At the r2SCAN+rVV10 level, ordered Hf3Te0.5Se1.5 in Amm2 shows a near-Fermi-level density of states (DOS, window half-width ≈ 0.2 eV) of 0.281 states/eV per atom.
According to HSE06, FeIr3 in I4/mmm has a near-Fermi-level density of states (DOS, window half-width ≈ 0.2 eV) of 0.441 states/eV per atom, a spin polarization near EF of 0.66 % and a maximum spin magnetic moment on a single atom of 3.578 Bohr magnetons.
At the LDA level, Fe3Ag3O4 in R-3m (on the lattice of Ag3Au3O4) shows a near-Fermi-level density of states (DOS, window half-width ≈ 0.2 eV) of 1.247 states/eV per atom, a spin polarization near EF of -95.67 % and a maximum spin magnetic moment on a single atom of 3.218 Bohr magnetons.
At the PBEsol+SOC level, Fe4Sn3 in I4/mmm shows a near-Fermi-level density of states (DOS, window half-width ≈ 0.2 eV) of 0.787 states/eV per atom, a maximum spin magnetic moment on a single atom of 2.492 Bohr magnetons and a highest atom-resolved orbital moment mL in absolute value of 0.075 Bohr magnetons.
According to HISS, Zr5Nb in C2/m has a near-Fermi-level density of states (DOS, window half-width ≈ 0.2 eV) of 1.118 states/eV per atom.
At the optPBE-vdW level, MgScCuZn in F-43m shows a near-Fermi-level density of states (DOS, window half-width ≈ 0.2 eV) of 0.569 states/eV per atom, a Fermi velocity averaged over the Fermi surface of 5.176 10⁵ m/s, a VRH shear modulus G of 39.48 GPa, a Hill Young's modulus EH of 100.3 GPa, a single-crystal elastic constant C11 of 102.2 GPa and a single-crystal elastic constant C12 of 58.15 GPa.
At the AM05 level, SnCdS2 in P-3m1 (on the lattice of SnHgS2) shows a near-Fermi-level density of states (DOS, window half-width ≈ 0.2 eV) of 0.242 states/eV per atom and a Fermi velocity averaged over the Fermi surface of 3.816 10⁵ m/s.
According to vdW-DF2, V2MoCu in Fm-3m has a near-Fermi-level density of states (DOS, window half-width ≈ 0.2 eV) of 1.372 states/eV per atom.
At the HISS level, MnCo3 in R-3m shows a near-Fermi-level density of states (DOS, window half-width ≈ 0.2 eV) of 0.108 states/eV per atom, a spin polarization near EF of 96.86 % and a maximum spin magnetic moment on a single atom of 4.136 Bohr magnetons. In experiments on Co0.75Mn0.25 (alloy, Fm-3m), the ordered moment is 0.6 μB (for Co, average moment).
At the OFR2 level, MoPt2Cu in P4/mmm shows a near-Fermi-level density of states (DOS, window half-width ≈ 0.2 eV) of 0.527 states/eV per atom and a Fermi velocity averaged over the Fermi surface of 5.406 10⁵ m/s.
At the SG4 level, Mg2ZrN2 in P-3m1 shows a near-Fermi-level density of states (DOS, window half-width ≈ 0.2 eV) of 0.249 states/eV per atom.
According to HISS+SOC, ordered RhCd0.5Hg1.5 in Cmmm (+1.5% uniaxial strain along [010]) has a near-Fermi-level density of states (DOS, window half-width ≈ 0.2 eV) of 0.238 states/eV per atom, an E(ε) − E(0) of 1.337 meV/atom and a uniaxial stress (+ tensile, − compressive) of 1.556 GPa.
At the PBEsol level, NaCl-type ScSe (+2% biaxial strain in the (001) plane, other dimensions held) shows a near-Fermi-level density of states (DOS, window half-width ≈ 0.2 eV) of 0.631 states/eV per atom, a Fermi velocity averaged over the Fermi surface of 6.346 10⁵ m/s, an E(ε) − E(0) of 11.57 meV/atom and a mean in-plane normal stress in the tension-positive convention of 4.406 GPa.
According to LDA, Ca2LaO2 in R-3m has a near-Fermi-level density of states (DOS, window half-width ≈ 0.2 eV) of 0.429 states/eV per atom.
At the vdW-DF-cx level, Lu2SbTe in R3m shows a near-Fermi-level density of states (DOS, window half-width ≈ 0.2 eV) of 0.569 states/eV per atom and a Fermi velocity averaged over the Fermi surface of 3.745 10⁵ m/s.
At the PBEsol level, Nb2Pd in I4/mcm (-2.4% biaxial strain in the (001) plane, other dimensions held) shows a near-Fermi-level density of states (DOS, window half-width ≈ 0.2 eV) of 1.095 states/eV per atom, an E(ε) − E(0) of 30.26 meV/atom and a mean in-plane normal stress in the tension-positive convention of -12.62 GPa.
According to r2SCAN, WV4C5 in P-6m2 (on the lattice of WMo4C5) has a near-Fermi-level density of states (DOS, window half-width ≈ 0.2 eV) of 0.330 states/eV per atom, a spin polarization near EF of -2.13 % and a maximum spin magnetic moment on a single atom of 0.786 Bohr magnetons.
At the PBEsol level, NbRu2Al in Fm-3m (-0.8% uniaxial strain along [001]) shows a near-Fermi-level density of states (DOS, window half-width ≈ 0.2 eV) of 0.083 states/eV per atom, an E(ε) − E(0) of 0.992 meV/atom and a uniaxial stress (+ tensile, − compressive) of -2.779 GPa.
According to SG4, Zr4Cu in I4/mmm has a near-Fermi-level density of states (DOS, window half-width ≈ 0.2 eV) of 0.818 states/eV per atom.
According to HSE12, Ta4ZnPd5 in Cmmm has a near-Fermi-level density of states (DOS, window half-width ≈ 0.2 eV) of 0.571 states/eV per atom.
At the HISS level, Rh3Zn in Pmmm shows a near-Fermi-level density of states (DOS, window half-width ≈ 0.2 eV) of 0.578 states/eV per atom and a Fermi velocity averaged over the Fermi surface of 4.548 10⁵ m/s.
According to r2SCAN+rVV10, SnTe2 in P63/mmc (on the lattice of TiTe2) has a near-Fermi-level density of states (DOS, window half-width ≈ 0.2 eV) of 0.691 states/eV per atom.
At the M06-SX level, TaCu2Ga3 in P4/mmm shows a near-Fermi-level density of states (DOS, window half-width ≈ 0.2 eV) of 0.223 states/eV per atom.
At the HISS level, Ti3Cr2 in R-3m (on the lattice of Ti3Mo2) shows a near-Fermi-level density of states (DOS, window half-width ≈ 0.2 eV) of 0.299 states/eV per atom.